Simulation summary

Calculations on CuPt-ordered InGaAs2 with HSE yield a calculated smallest direct gap of 0.210 eV. As measured, Ga0.5In0.5As (alloy, F-43m) has a band gap of 0.75 eV.
Calculations on In4TeSe2S [R3m, No. 160] with DFT-LDA (remark: doubtful: the gap is so narrow that the bands may be crossed or inverted) yield a calculated smallest direct gap of 0.147 eV.
With HSE, we obtain for ZrO2 [Pca21] a calculated smallest direct gap of 5.684 eV. In the lab, ZrO2 (monoclinic, P21/c) shows a smallest direct gap of 5.3 eV (electron energy loss spectroscopy).
Calculations on GaAlAs2 [P3m1, No. 156] (-2.4% biaxial (0001) strain at constant perpendicular cell length) with HSEsol yield a calculated smallest direct gap of 1.787 eV.